First-principles data

Within DFT-LDA, hexagonal InTe (P63/mmc, no. 194) is found to have a volume of 34.2 Å³ per atom. Measurements on InTe (Fm-3m) find a volume of 29.22 Å³/atom (diffraction).